MnSeO3 (P21/c): theory against experiment

### Volume
| source | value | notes |
|---|---|---|
| r²SCAN+U | 14.48 Å³/atom | calculated |
| experiment | 14.35 Å³/atom | 293 K, diffraction |